Computed values

AlB$_{2}$N$_{2}$P in I$\bar{4}$m2; PBEsol on HSE06 bands+SOC; basal-plane hole mobility at 300 K: 226.1 cm²/Vs; μ$_{h}$ (∥ c, 300 K): 84.60 cm²/Vs; in-plane averaged hole mobility μ$_{h}$ (strained plane, T = 300 K): 226.1 cm²/Vs; mobility of holes along the normal to the strained plane at T = 300 K: 84.60 cm²/Vs
PdAsSe in P2$_{1}$3, with the lattice vectors of NiAsSe; PBEsol; density of states within about 0.4 eV of the Fermi energy: 0.403 states/eV per atom
B$_{2}$NP in P$\bar{4}$m2; optB88-vdW; direction-averaged hole mass m$_{h}$ (harmonic mean): 0.304 m₀; shear modulus (VRH average): 208.0 GPa; Hill-averaged Young's modulus: 471.9 GPa; elastic stiffness constant C$_{11}$: 493.0 GPa; elastic stiffness constant C$_{12}$: 30.34 GPa
zinc-blende InP in F-43m, -2.25% uniaxial strain along [001], other dimensions held; PBE; direction-averaged hole mass m$_{h}$ (harmonic mean): 0.136 m₀; vs measured: unstrained InP (F-43m): hole mass 0.4 m_e (averaged)
B2 ScAg in Pm-3m; PBEsol; cell length a: 3.383 Å; density ρ: 6.556 g/cm³; mean nearest-neighbour (NN) spacing: 2.930 Å; vs measured: a = 3.412 Å (CsCl type, 298 K)
hcp Ag; r2SCAN (remark: without LO-TO splitting); highest optical phonon frequency at Γ: 166 1/cm
diamond (C), pressure: 9 GPa; PBEsol; cell length a: 3.534 Å; density ρ: 3.615 g/cm³; mean nearest-neighbour (NN) spacing: 1.530 Å; minimum distance from C to its nearest neighbors: 1.530 Å; maximum first-shell bond length around carbon: 1.530 Å; relative volume change: -1.909 %; vs measured: C (diamond, Fd-3m) at ambient pressure: a = 3.57 Å (experimental reference value), density 3.52 g/cm³ (300 K)
B2 CoAl; PBE; density of states within about 0.2 eV of the Fermi energy: 0.429 states/eV per atom
MoGeSi in I4mm; LDA (remark: doubtful: it includes the strain energy of another functional's geometry); formation energy from the elements: -0.36 eV atom⁻¹
L10 NiCu in P4/mmm; PBE (remark: without LO-TO splitting); highest optical phonon frequency at Γ: 300 1/cm
rock salt CaS in Fm$\bar{3}$m, (001)-plane biaxial strain: +2.4%, cell clamped out of plane; PBE+D3(BJ); strain energy: 11.42 meV atom⁻¹; half-trace of the in-plane stress tensor (compression negative): 3.395 GPa
scheelite-type BaWO$_{4}$; PET-OMAD-S (machine-learned potential); bulk elastic modulus: 60 GPa; vs measured: bulk modulus 57 GPa (scheelite, powder x-ray diffraction under pressure)